Calculated properties

Zn<sub>2</sub>Mg<sub>2</sub>Se<sub>3</sub>Te (space group No. 8) | GGA-PBE | mass per unit volume 4.213 g/cm^3 | mean distance to the closest neighbouring atom 2.540 Å | a 13.96 Å | cell parameter along the b axis 4.237 Å | length of lattice vector c 7.355 Å | β angle of the conventional unit cell 99.70 °
Cd5Hg2SeTe6 (space group Imm2) | optB88-vdW | volume 36 Å³/atom
B2 MgAu (space group Pm-3m) | SevenNet-l3i5 (machine-learned potential) | highest Gamma-point phonon wavenumber of the calculated cell 224.4 1/cm
Th<sub>2</sub>P<sub>2</sub>SeS (space group No. 11), pressure: 1 GPa | GGA-PBEsol | electronic density of states near the Fermi level (within about 0.4 eV) 0.298 states/eV per atom
rock-salt ZrN | PW91 (remark: doubtful) | avg. Fermi velocity v<sub>F</sub> 9.951 10⁵ m/s
B20 NiSi | GGA-PBE | K<sub>0</sub> 180 GPa; vs measured: bulk modulus 161 GPa (powder, diamond anvil cell XRD at room temperature)
CdZnSnO4 (space group Imma) | PBE+D3(BJ) | CBM effective mass 0.18 m_0
Zn3Hg3Se2Te4 (space group P3m1) | PBE+D3(BJ) | calculated bandgap energy 0.0 eV